formula	space group	system	theory	remark	DFT energy gap at the PBEsol level [eV]	measured
O6 Si1 Te1 Tl2	P-31c	compare: mixture	PBEsol	-	2.19	-
Hf1 Mo1 O7 Te1	P3m1	compare: mixture	PBEsol	-	3.64	-
Ge1 Nb1 Pt1	Pnma	compare: elements	PBEsol	-	0.00	band gap 0 eV (metallic, no gap)
Sr(OH)2·H2O	Pm	compare: structure	PBEsol	-	4.55	-
B1 Os3 Si1 Ta1	P-62m	compare: mixture	PBEsol	-	0.00	-
Cs2 Cu1 S4 V1	Fddd	compare: mixture	PBEsol	-	1.25	-
Be2 La2 O7 Ti1	P-421m	compare: mixture	PBEsol	-	3.73	-
O12 Sc2 Si3 Sr3	Ia-3d	compare: mixture	PBEsol	-	3.81	-
Hf2 S1	P63/mmc	compare: mixture	PBEsol	-	0.00	-
Ca2 O6 Sr1 W1	R3	compare: mixture	PBEsol	-	3.26	-
Si4 Y1 Zr3	Pmma	compare: mixture	PBEsol	-	0.00	-
Tl2PtI6	P4/mnc	compare: mixture	PBEsol	-	0.68	-
PtBe5	F-43m	compare: elements	PBEsol	-	0.16	-
Ho4 Os1 Zn3	Im-3m	compare: mixture	PBEsol	4f levels left out	0.00	-
LaIrAs	I41md	compare: mixture	PBEsol	-	0.00	band gap 0 eV (a metal, no gap)
NaCl-type ScAs	-	compare: elements	PBEsol	-	0.00	band gap 0 eV (metallic, no gap)
F1 Mn1 O3 P1	P63mc	compare: mixture	PBEsol	-	2.36	-
Pt16 Si7 Zr6	Fm-3m	compare: mixture	PBEsol	-	0.00	-
N1 Si3 Th5	P63/mcm	compare: mixture	PBEsol	-	0.00	-
B2 C1 Ni2 Pa1	I4/mmm	compare: mixture	PBEsol	-	0.00	-
Pt3 Sb2 Ti3 Zn1	P3m1	compare: mixture	PBEsol	-	0.16	-
RbCN	Imm2	compare: mixture	PBEsol	-	5.23	-
O5 Ti3	C2/m	compare: mixture	PBEsol	-	0.00	-
Ge1 Pt1 Th1	P63mc	compare: mixture	PBEsol	-	0.00	-